Simulation summary

When inverse spinel magnesium indium sulfide [#74] (based on the r2SCAN crystal structure) is calculated with G₀W₀@HSE06, the theoretical band gap is 2.44 eV.
When hcp gadolinium [#194] is calculated with LAK, the volume is 35.8 Å³ per atom. As measured, it has a volume of 33.10 Å³/atom (diffraction).